First-principles data

Compound & Symmetry & System & Functional & Remark & Result & experiment \\
\hline
merenskyite (PdTe$_2$) & - & - & mBEEF & - & atomic volume 23.7 A^3/atom & volume = 23.90 Å³/atom (113 K, diffraction) \\
Ba2BiTaO6 & R-3 & +1% biaxial strain in the (10-10) plane & r2SCAN & - & atomic volume 15.9 A^3/atom & - \\
rhombohedral YIn$_3$GaN$_5$ & R3m, #160 & fixed ScIn$_3$GaN$_5$ cell & PBEsol & without LO-TO splitting & highest phonon wavenumber at q = 0 (without LO–TO splitting) 694 1/cm & - \\
orthorhombic Tl$_2$ICl & Amm2, #38 & - & LDA & - & harmonic mean of the directional hole effective masses 0.299 m₀ & - \\
triclinic LiAgIn$_2$Se$_3$Te & P1, #1 & - & vdW-DF-cx & - & atomic volume 28.9 A^3/atom & - \\
rhombohedral Cd$_2$Mg$_3$S$_2$Te$_3$ & R3m, #160 & - & HSE06 & - & calculated bandgap energy 1.49 eV & - \\
cubic CdHe$_2$HfF$_6$ & Fm$\bar{3}$m, #225 & - & LDA & - & formation enthalpy -2.67 eV atom⁻¹ & - \\
orthorhombic Al$_2$NP & Pmc2$_1$, #26 & -4.5% strain along the [010] axis, no transverse cell relaxation & r2SCAN & - & average nearest-neighbor distance ⟨d$_{NN}$⟩ 1.998 Å; distance from nitrogen to the closest atom in its first coordination shell 1.887 Å; longest N bond length in the first coordination shell 1.948 Å & - \\
orthorhombic In$_2$TeS & Pmn2$_1$, #31 & uniaxial [001] strain of +2% & B3LYP & - & calculated minimum direct band gap 2.231 eV & - \\
monoclinic YAgO$_2$ & C2/m, #12 & - & r2SCAN & - & static dielectric constant 9.9 & - \\
monoclinic Cs$_4$MoWO$_4$S$_4$ & C2, #5 & - & PBEsol & - & ε$_∞$ (isotropic average) 3.394; directionally averaged long-wavelength refractive index 1.842 & - \\
TiPtPd2 & Cmcm & - & PBEsol & - & Debye temperature from elastic constants 352.8 K & - \\